Calculated properties

With PBE, we obtain for Ni2CuSn (Fm-3m) a volume of 13.4 Å³ per atom. When it is measured, the volume is 13.05 Å³/atom (diffraction).

Calculations on silver indium sulfide (AgInS2) (No. 39) with PET-OMAD-S (machine-learned potential) yield an energy relative to the I-42d order of 37.44 meV/atom.

With PBEsol, we obtain for Li2SrTa2O7 (I4/mmm) a static dielectric constant of 50.9. As measured, Li2SrTa2O7 (Cmcm) has a static permittivity of 24.2 (powder, microwave dielectric measurement).

With rSCAN, we obtain for a two-dimensional crystal of MoReS4 a work function of 4.68 eV.

With PBE, we obtain for KNiP3O9 (No. 146) (+1.5% biaxial strain in the (11-20) plane) a largest spin moment on one atom of 1.658 μB, an energy relative to the unstrained cell of 1.246 meV/atom and a mean in-plane stress, positive in tension of 1.164 GPa.

With PET-OMat-S (machine-learned potential), we obtain for FePtNi3 (No. 107) (+1% biaxial strain in the (001) plane) an energy relative to the unstrained cell of 1.510 meV/atom and a mean in-plane stress, positive in tension of 1.951 GPa.

With r²SCAN+D3(BJ)-ATM, we obtain for Al5GaP6 (No. 157) (+0.8% biaxial strain in the (0001) plane) an energy relative to the unstrained cell of 1.686 meV/atom and a mean in-plane stress, positive in tension of 1.639 GPa.

Calculations on Y2Hf2O5Se2 (No. 139) (at 4 GPa) with optB88-vdW yield a calculated smallest direct gap of 2.054 eV.

Calculations on iron (Fe) (No. 225) with AM05 (remark: doubtful) yield a calculated band gap of 0.00 eV. Experimentally, Fe (Im-3m) has a band gap of 0 eV (a metal, no gap).

Calculations on TaVO4 (No. 47) with PET-OMat-S (machine-learned potential) (remark: without LO-TO splitting) yield a highest zone-center phonon of 740 cm⁻¹.

Calculations on Ge2SnN4 (Pm) with PET-OMat-S (machine-learned potential) yield a volume of 14.0 Å³ per atom.

With HSE06, we obtain for SnSiO4 (No. 216) a calculated smallest direct gap of 4.407 eV.

Calculations on zirconium titanate (ZrTiO4) (No. 11) with PBE yield a volume of 11.2 Å³ per atom.

With HSE06@PBE, we obtain for Hf2SnSiO8 (I-4m2) a calculated smallest direct gap of 5.366 eV.

With PET-OMat-S (machine-learned potential), we obtain for TlInSSe (P4/mmm) a formation energy of -0.32 eV per atom.

Calculations on LaAgV2O6 (P4/mmm) (at 4 GPa) with PBEsol yield a magnetic moment of 0.13 μB per atom.

With r2SCAN, we obtain for lithium zinc vanadate (LiZnVO4) (No. 91) a magnetic moment of 0.00 μB per atom.

With PBE+U, we obtain for MgAg5VO6 (No. 163) a formation energy of -1.26 eV per atom.

Calculations on PdPtS2 (No. 25) with PBEsol (remark: doubtful: it includes the strain energy of another functional's geometry) yield a formation energy of -0.42 eV per atom.

With HSE06@PBE, we obtain for HfSiC2 (P63mc) (at 5 GPa) a calculated smallest direct gap of 1.788 eV.

Calculations on FeAu7 (I4/mmm) (+2% uniaxial strain along [110]) with PBEsol yield a volume of 16.6 Å³ per atom.

Calculations on Zn5S3Se2 (No. 160) with PET-MAD-S 1.6 (machine-learned potential) yield a volume of 20.8 Å³ per atom.

With PBEsol, we obtain for In2GeSiO7 (No. 8) a calculated smallest direct gap of 2.497 eV.

With SevenNet-l3i5 (machine-learned potential), we obtain for hcp niobium (No. 194) a volume of 19.0 Å³ per atom. As measured, Nb (Im-3m) has a volume of 17.98 Å³/atom (diffraction).